Computed values

ordered Ta$_{0.25}$Nb$_{0.75}$Sb in Pmm2 was studied in r2SCAN, where its volume equals 21.2 Å^3/atom. Within SevenNet-0 (machine-learned potential), KSrHfBiO$_6$ in F-43m is found to have a volume of 14.6 Å^3/atom. AgSnN in P6$_3$mc was studied in SevenNet-0 (machine-learned potential), where its volume equals 17.0 Å^3/atom. Within PBEsol, Hg2SSe in P3m1 is found to have a volume of 27.3 Å^3/atom. ordered Ta$_{0.125}$Nb$_{0.875}$N in Fmm2 (-3% uniaxial strain along [001]) was studied in PBEsol, where its volume equals 10.5 Å^3/atom. Within PBEsol, YScN$_2$ in P3m1 (+2% biaxial strain in the (0001) plane) is found to have a volume of 13.1 Å^3/atom. Experimentally, ZnF2 (P42/mnm) has a volume of 11.55 Å³/atom (diffraction). ZnF$_2$ (zinc(II) fluoride) in Fm-3m was studied in PBE, where its volume equals 10.9 Å^3/atom. Within PBEsol, HfAuAl in F-43m is found to have a volume of 20.0 Å^3/atom. SmLuCl$_6$ in P-6 was studied in PBEsol, where its volume equals 23.1 Å^3/atom. In experiments on NaI (Fm-3m), the volume is 33.90 Å³/atom (diffraction). NaI in Fm-3m was studied in PBE, where its volume equals 34.7 Å^3/atom. Within SevenNet-0 (machine-learned potential), ordered Ga$_{0.25}$In$_{0.75}$As$_{0.5}$Sb$_{0.5}$ in P3m1 is found to have a volume of 31.4 Å^3/atom. ordered Sn$_{0.5}$Si$_{0.5}$O$_2$ in P2$_1$/c (-2.4% biaxial strain in the (001) plane) was studied in rigid-ion Morse (force field), where its volume equals 9.8 Å^3/atom. L10 MnGa (at 9 GPa) was studied in LDA, where its volume equals 11.8 Å^3/atom. Experiment gives Fe3Pt (Pm-3m) a volume of 12.97 Å³/atom (diffraction). Within LAK, L12 Fe$_3$Pt in Pm-3m is found to have a volume of 13.8 Å^3/atom. Within PBEsol, TiAl (titanium monoaluminide) in P-6m2 is found to have a volume of 16.2 Å^3/atom. Within PBE, In$_3$PAs$_2$ in Imm2 is found to have a volume of 28.8 Å^3/atom.